Calculated properties

r²SCAN gives a ScHf$_5$N$_5$(201) slab [No. 12] an E$_{vac}$ − E$_F$ of 2.71 eV.
r2SCAN+rVV10 gives TiRh [No. 123] a density of 8.57 g cm⁻³, a ΔE vs. competing phases of 20 meV per atom, a cohesive energy of the solid of 6.13 eV per atom and a total DOS at the Fermi energy of 1.11 per eV per atom. As measured, TiRh (phase not stated) has a density of 8.31 g/cm³.
diffusion Monte Carlo on cohesion (with LDA's fixed nodes, against r2SCAN) predicts that Mg2Si5N8 [Cc] has a change in cohesive energy on going from DFT to diffusion QMC of 0.07 eV per atom.
r²SCAN gives LiLa$_4$CuO$_8$ [No. 65] a V/N of 13.1 A^3/atom. When it is measured, the volume is 12.96 Å³/atom (diffraction).
rev-vdW-DF2 predicts that HfSe3 [P21/m] has a formation energy of -1.03 eV per atom.
HSE gives Mn$_6$SbO$_{12}$ [No. 2] a V/N of 10.3 A^3/atom.
HSE predicts that CaWO$_4$ [No. 13] has a computed VBM–CBM gap of 4.97 eV.
B3LYP predicts that Ba3MoN4 [Pbca] has a formation energy of -1.00 eV per atom.
AFQMC on cohesion (against r2SCAN) predicts that Na$_2$SO$_4$ [No. 63] has an auxiliary-field quantum Monte Carlo correction to the cohesive energy of -0.03 eV per atom.
GGA-PBEsol predicts that MnFe$_2$Co$_3$ [No. 123] has a computed VBM–CBM gap of 0.00 eV.
AFQMC on cohesion (against r2SCAN) gives CaMgSi [Pnma] an auxiliary-field quantum Monte Carlo correction to the cohesive energy of -0.16 eV per atom.
r²SCAN gives the (010) surface of Ca2AlCrO5 [Ima2] an ionization potential (IP) of 4.79 eV.
r²SCAN predicts that Ni$_3$Co$_2$Se$_8$ [No. 12] has a V/N of 17.7 A^3/atom.
G0W0@HSE06 (with r2SCAN's spin-orbit coupling added) predicts that Sb$_2$TeSe$_2$ [No. 160] (start: HSE06) has a lowest direct HSE06+G0W0 bandgap with SOC of 0.32 eV and a smallest vertical gap relative to the band gap E$_g$, both from HSE06-based G₀W₀ with spin-orbit effects included of 0.00 eV.
HSE predicts that BaSn$_3$O$_4$ [No. 190] has a V/N of 19.5 A^3/atom.
HSE predicts that MnTeO3 [Pnma] has a computed lowest direct bandgap of 4.17 eV, a density of 5.87 g cm⁻³ and a ΔE vs. competing phases of 62 meV per atom.
r2SCAN+U gives SrLaFeO$_4$ [No. 107] a site magnetic moment (max.) of 3.86 Bohr magnetons, a saturation magnetization of 0.00 T and a ferromagnetic stabilization energy relative to the lowest competing magnetic order of -228 meV per magnetic atom. As measured, SrLaFeO4 (K2NiF4 type, I4/mmm) has an ordered moment of 4.96 μB (single crystal, for Fe).
r²SCAN gives Li$_4$MnFe$_3$(BO$_3$)$_4$ [No. 1] a density of 3.51 g cm⁻³, a ΔE vs. competing phases of 64 meV per atom and a cohesive energy of the solid of 5.60 eV per atom.
r2SCAN+rVV10 predicts that RbSbS$_3$ [No. 4] has an incompressibility of 19 GPa.
r2SCAN+rVV10 predicts that MgAl$_2$O$_4$ spinel [No. 227] has an incompressibility of 203 GPa. Experimentally, it has a bulk modulus of 195 GPa (cubic, polycrystal, 293 K).
r2SCAN+rVV10 predicts that a CdSnSb$_2$(101) slab [No. 122] has a surface energy σ of 0.61 J/m².
r2SCAN+U predicts that MgMnF$_5$ [No. 2] has a shear elastic modulus of 38 GPa and a Young's modulus (Y) of 95 GPa.
r²SCAN gives the (150) surface of Zr2CuGeSi3 [Cmcm] an E$_{vac}$ − E$_F$ of 4.54 eV.
r2SCAN+rVV10 gives zinc-blende ZnSe a formation energy of -0.83 eV per atom. In the lab, it shows a formation enthalpy of -163 kJ/mol (298 K).
r²SCAN gives Ag$_3$Hf$_2$F$_{14}$ [No. 2] a net magnetic moment μ of 0.00 μB/atom.
r²SCAN gives Y$_3$NiGaS$_7$ [No. 173] an incompressibility of 67 GPa.
HSE gives InSb$_3$Se$_6$ [No. 11] a computed VBM–CBM gap of 0.64 eV.
r2SCAN+rVV10 gives BiSb$_3$S$_6$ [No. 11] a shear elastic modulus of 17 GPa and a Young's modulus (Y) of 44 GPa.
r²SCAN predicts that Al$_3$O$_3$N [No. 166] has an incompressibility of 234 GPa.
r²SCAN predicts that Y$_2$Ir$_2$Ge [No. 71] has an incompressibility of 138 GPa.
r²SCAN predicts that an orthorhombic CaMoO$_3$(010) slab has a surface energy σ of 1.33 J/m².
the RPA on formation and cohesion (on r2SCAN's orbitals) predicts that o-SiP has a RPA cohesive energy of 4.09 eV per atom and a RPA formation energy of -0.18 eV per atom. When it is measured, the formation enthalpy is -61.9 kJ/mol, or -0.321 eV/atom (298 K).